DFT results

Task: estimate the r²SCAN+D3(BJ)-ATM+SOC result for bcc Mo(110) surface (11.1 Å thin film).
Answer: work function φ 4.5 eV
Experiment gives it a work function of 4.95 eV ((110) face).